Compound  Symmetry  experiment  Method  Mean atomic volume [Å3/atom]
PbZrO3  P4mm, #99  PbZrO3 (Pbam): volume 14.25 Å³/atom (300 K, diffraction)  GGA-PBE  15.0